HSE06 predicts that orthorhombic LiGe3P3 (Pbam, No. 55) has a calculated min. direct gap of 1.64 eV and a calculated fundamental gap including spin–orbit effects of 1.42 eV.

r²SCAN0 predicts that tetragonal Sr23Ca8YO32 (strontium calcium yttrium oxide) (P4/mmm, No. 123) has a calculated bandgap of 0.0 eV.

r²SCAN+U+rVV10 gives triclinic ScMo2O6 (scandium molybdenum oxide) (P-1, No. 2) a largest atom-resolved magnetic moment of 1.02 μB, a μ_0M_s of 0.00 T and a magnetic energy difference ΔE = E_other − E_FM (lowest-energy other order) of -2 meV per magnetic atom.

r²SCAN predicts that Cu3AsS4 (P-43m) has a theoretical density of 4.49 g/cm^3, a formation energy ΔE_cp relative to the most competing phases of 36 meV/atom, a cohesive energy of 3.56 eV per atom and a density of states at the Fermi level of 0.25 per eV per atom. Experimentally, Cu3AsS4 (enargite, Pmn21) has a density of 4.51 g/cm³ (natural mineral, minor Fe and Zn).

r²SCAN+rVV10 gives SrIn (Fdd2) a cell volume per atom of 34 Å³ per atom.

a Pourbaix diagram (r²SCAN, with tabulated energies of ions and oxides) gives L10 FeNi (P4/mmm, No. 123) (pH: 0) a ΔG_pbx (pH 0, 0 V) of 0.96 eV per atom, a proportion of atoms other than O and H forming aqueous or gaseous species at 0 V and pH 0 of 100 % and a volume ratio of oxygen-containing solid products to the parent phase at pH 0 and 0 V of 0.0.

r²SCAN+rVV10 predicts that orthorhombic Ca3SbAs (Pmmn, No. 59) has a shear modulus of 27 GPa and a Young's modulus of 67 GPa.

r²SCAN gives the (11-21) surface of AlB2-type YB2 (P6/mmm) a work function Φ of 2.5 eV.

r²SCAN predicts that triclinic MgSb4O8 (P-1, No. 2) has a shear modulus of 36 GPa and a Young's modulus of 93 GPa.

a search for hops corrected in HSE06 (with a learned potential, which alone relaxed some or all structures) gives HoNbO4 (C2/c) (remark: here with no correction for the supercell's size) a HSE06 migration energy for vacancy-mediated O diffusion along the most favorable pathway of 0.66 eV.

r²SCAN predicts that rhombohedral Ca-Mg-Ni compound Ca3Mg2Ni13 (R-3m, No. 166) has a formation energy from the elements of -0.1 eV per atom.

the study of a defect (r²SCAN, against HSE06's band edges) gives a S interstitial in rhombohedral Y3BiO6 (yttrium bismuth oxide) (R-3, No. 148) a ΔE_f of the defect at midgap under optimal growth conditions for its formation of 1.44 eV and a midgap interstitial formation energy E_form relative to the elemental phase of 0.69 eV.

r²SCAN gives the (201) surface of Ta3NbC4 (Cmmm) (remark: on (201), next to C and Ta) a r2SCAN H2* dissociation barrier of 0.66 eV, a DFT-r2SCAN reaction barrier for H2 dissociation starting from the free molecule and clean surface of 0.55 eV, a r2SCAN dissociative adsorption energy of H2 (adjacent fragments) of 0.37 eV and an energy of the H2 dissociation transition state with the r2SCAN functional of 0.55 eV.

r²SCAN gives Pb15CuZr16O48 (P1) (remark: the magnetic order is undecided) a magnetic moment of 0.0 Bohr magnetons per atom.

HSE06 predicts that Al4B6O15 (R3) has a calculated bandgap of 7.8 eV.

r²SCAN, of the electrons alone, at long wavelengths predicts that hexagonal Al5C3N (P63/mmc, No. 194) has a refr. index of 2.553 and a n_max − n_min of 0.136.